Crystal  Space group  Case  Method  Remark  Volume [Å³/atom]  measured
fluorite-type SiO<sub>2</sub>  Fm-3m, cubic  -  PBEsol+D3(BJ)  -  7.8  SiO2 (P3221): volume = 12.56 Å³/atom (diffraction)
Zr2PtNiSi4  Cmc21  +2.25% biaxial strain in the (001) plane  GGA-PBEsol  -  15.8  -
MoTa<sub>2</sub>SnSe<sub>8</sub>  P2/m, monoclinic  -  rev-vdW-DF2  -  22.8  -
1T-HfSe<sub>2</sub>  -  -  LDA  -  23.3  -
Nb<sub>5</sub>W<sub>2</sub>  R-3m, rhombohedral  -  r²SCAN  -  17.3  -
BaLaBiZrO<sub>6</sub>  R3, rhombohedral  -  GGA-PBEsol  -  16.3  -
MnIn<sub>2</sub>SnO<sub>6</sub>  R3, rhombohedral  (10-10)-plane biaxial strain: +3%  GGA-PBEsol  -  12.7  -
C22H12Se4  P-1  -  HSE06+D3(BJ)  -  11.3  -
V<sub>5</sub>CoSi<sub>2</sub>  P-4m2, tetragonal  uniaxial strain ∥ [110]: +3.6%  MACE-MPA-0 (machine-learned potential)  -  12.5  -
BaSbO<sub>3</sub>  C2/m, monoclinic  -  PET-OMat-S (machine-learned potential)  -  15.8  -
Hf2Si  P-62m  -  HSE12  -  19.0  -
SbAs<sub>3</sub>Te<sub>6</sub>  P2<sub>1</sub>/m, monoclinic  (001)-plane biaxial strain: +1.2%  HSE  -  32.4  -
TiMo2TaS8  P-6m2  -  GFN1-xTB (tight binding)  doubtful: it relaxed to a cell whose proportions differ from the given one's by over 8%  17.5  -
Sr3PtAl2InSb2  Amm2  -  PET-OMAD-S (machine-learned potential)  -  25.5  -
KTl<sub>3</sub>I<sub>4</sub>  Cmmm, orthorhombic  -  r²SCAN-L  -  44.2  -
CsPbBr<sub>3</sub>  I4/mcm, tetragonal  -  GGA-PBEsol  -  39.2  CsPbBr3 (Pnma): volume = 39.83 Å³/atom (diffraction)
V<sub>4</sub>InC<sub>2</sub>As  P-6m2, hexagonal  -  r²SCAN  -  12.5  -
TiVNiSi<sub>3</sub>  Amm2, orthorhombic  -  GGA-PBEsol  -  12.7  -
Pd<sub>5</sub>Au  C2/m, monoclinic  -  EAM (force field)  -  15.1  -
TiWCu<sub>2</sub>Rh<sub>2</sub>  Imm2, orthorhombic  -  r²SCAN+SOC  -  13.9  -
ZnTiGa2  P4/mmm  -  optB88-vdW  -  15.2  -
rock salt YN  Fm-3m, cubic  -  HSE  -  14.5  volume = 14.65 Å³/atom (diffraction)
Ga<sub>2</sub>InPAs<sub>2</sub>  Imm2, orthorhombic  -  PET-OMAD-S (machine-learned potential)  -  23.5  -
Ta<sub>2</sub>W<sub>6</sub>NbCr  Amm2, orthorhombic  -  r²SCAN  -  16.0  -
Y3GaO6  Cmc21  +1% biaxial strain in the (001) plane  PET-MAD-S 1.6 (machine-learned potential)  -  13.5  -
Ag<sub>3</sub>Cu<sub>2</sub>NiSn<sub>2</sub>  R3m, rhombohedral  12 GPa  GGA-PBEsol  -  14.6  -
Ga4SnSb2Te  Fmm2  +0.8% biaxial strain in the (001) plane  HSE  -  29.8  -
cubic Laves phase UAl<sub>2</sub>  -  uniaxial strain ∥ [001]: +1%  CHGNet 0.3.0 (machine-learned potential)  -  19.1  -
Ba<sub>2</sub>Pt<sub>3</sub>AgSn<sub>4</sub>  P-4m2, tetragonal  -  r²SCAN  -  24.7  -
MgPo  F-43m, cubic  -  SCAN+rVV10  -  36.1  -
Al2B3P4As  R3m  -2% biaxial strain in the (0001) plane  r²SCAN  -  14.9  -
Fe<sub>3</sub>MnPtNi<sub>7</sub>  Pmmm, orthorhombic  -  SevenNet-0 (machine-learned potential)  -  11.6  -